Computed values

G₀W₀@r2SCAN gives Pr3AsS5Cl2 (Cc) (remark: 4f levels left out) a theoretical band gap by G0W0 of 3.61 eV. r2SCAN+rVV10 gives Sr4CaO5 (I4/m) an energy of formation of -3.07 eV per atom. the study of doping limits (r2SCAN, against HSE06's band edges) gives Bi2TmO4Br (P4/mmm) a n-type doping limit below the conduction-band bottom of -0.58 eV and a p-type doping limit above the valence-band top of 0.73 eV. r2SCAN+rVV10 predicts that the (101) facet of Ba6Al2O10 (I4/m) has an ionization potential of 3.98 eV. r2SCAN+rVV10 gives Hg24Cd7CrSe32 (Cm) (remark: the magnetic order is undecided) a net moment of 0.00 μB per atom. When MoB (I41/amd) is measured, the volume is 10.23 Å³/atom (diffraction). r²SCAN predicts that beta-MoB (Cmcm) has a volume of 10.3 Å³ per atom. r²SCAN gives MnNb36Si23 (Pmm2) a bulk modulus of 200 GPa. r²SCAN gives Ti2Ni3Be (P63/mmc) a volume of 11.8 Å³ per atom. r2SCAN+rVV10 gives the (310) facet of Zn2CdSe3 (Cmc21) a surface energy of 0.48 J/m². r²SCAN predicts that the (10-10) surface of KCu4S4 (P-3m1) has a surface energy of 0.37 J/m². r2SCAN+rVV10 predicts that BiGeTe3 (P-31m) has a mean electron mass of 0.20 electron masses. HSE06 predicts that Y24La7CaO48 (R-3) has an energy of formation of -3.59 eV per atom. r2SCAN+rVV10 gives Sr2NbMoO6 (C2/m) (no spin) a volume of 12.7 Å³ per atom. r²SCAN gives CdSrO2 (P4/mmm) a volume of 15.1 Å³ per atom. the study of a defect (r2SCAN, along one configuration coordinate) predicts that a vanadium dopant on a scandium site in wolframite-type TaScO4 has a width of the defect's emission band at half its height, at 300 K of 0.69 eV and a defect's Huang-Rhys factor of 13.2. HSE06 gives Cs2Pb2Te3 (I213) a theoretical least direct gap of 1.70 eV. r²SCAN gives the (101) facet of Pt2LuSi2 (I4/mmm) a work function of 3.73 eV. r2SCAN+rVV10 gives Al3Pt2 (P-3m1) a volume of 15.8 Å³ per atom. r²SCAN gives orthorhombic ZrCaO3 a depth of the self-trapped electron's level of 0.74 eV, an electron self-trapping energy of 0.05 eV and a self-trapping energy of an electron on a metal or metalloid of 0.05 eV. derived from a search for surface states (r2SCAN+rVV10) predicts that Cd3PCl3 (P-3m1) (remark: may differ on a face or cut of like energy) has a share of the crystal's semilocal gap that the face keeps of 68 %. r2SCAN+rVV10 predicts that the (0001) facet of InBiTe (P-3m1) has a surface energy of 0.15 J/m². r²SCAN predicts that the (100) facet of In5AuRh6 (Cmmm) has a work function of 4.64 eV. HSE06 gives Cu3NdS3 (P-31m) (remark: 4f levels left out) a theoretical band gap of 1.87 eV. the study of a defect (r2SCAN+rVV10, against HSE06's band edges) gives a chromium dopant on an indium site in Al3InSb4 (P-43m) a defect's formation energy in mid-gap, under the growth that favours it of 1.50 eV. LDA predicts that the (10-1) facet of Sc6N5 (C2/m) has a work function of 3.00 eV. HSE06 predicts that In3LaS6 (P21/m) has a volume of 22.5 Å³ per atom. r²SCAN gives the (021) surface of Sc5Rh2Ga4 (Pbam) a surface energy of 1.55 J/m². r2SCAN+rVV10 gives the (30-2) facet of In2Mg2Te5 (C2) a surface energy of 0.47 J/m². G₀W₀@r2SCAN predicts that HfSi2O6 (Ibam) has a theoretical excess of the least direct gap over the band gap by G0W0, before the exciton of 0.25 eV. r2SCAN+rVV10 predicts that AuCs4Cl3 (Cmmm) has a volume of 42.4 Å³ per atom. r²SCAN gives the (001) surface of Ti6Ge5 (Ibam) a work function of 3.55 eV. the study of adsorption in BEEF-vdW (on RPBE's structures) gives the (0001) facet of B35 FeGe a spread of the adsorption energy of H over BEEF-vdW's ensemble of 0.07 eV, a spread of the adsorption energy of N over BEEF-vdW's ensemble of 0.26 eV and a spread of the adsorption energy of H less that of N over BEEF-vdW's ensemble of 0.23 eV.